[DFT (PBEsol)] YRu3Si2 in P6/mmm, -2% biaxial strain in the (0001) plane: volume = 15 Å³ per atom
[AM05] HgMg3S3Se in P3m1, No. 156: volume = 24 Å³ per atom
[PET-MAD-S 1.6+D3(BJ) (machine-learned potential)] ZrCl4 in P2/c, No. 13: volume = 27 Å³ per atom; vs expt.: volume 27.82 Å³/atom (diffraction)
[PET-OMat-S (machine-learned potential)] MnFePtNi in Pmmm, No. 47, biaxial ε_∥ = -1.2%, (001) plane: volume = 12 Å³ per atom
[PET-MAD-S 1.6 (machine-learned potential)] Ti4CN3 in C2/m, No. 12: volume = 10 Å³ per atom
[DFT (PBE)] Pb4SSe3 in Pmmm: volume = 30 Å³ per atom
[DFT-LDA] KNbO3 in Amm2: volume = 12 Å³ per atom; vs expt.: volume 12.94 Å³/atom (diffraction)
[PET-OMat-S (machine-learned potential)] Co3PtNi3 in R3m, No. 160, uniaxial strain ∥ [0001]: +2%: volume = 12 Å³ per atom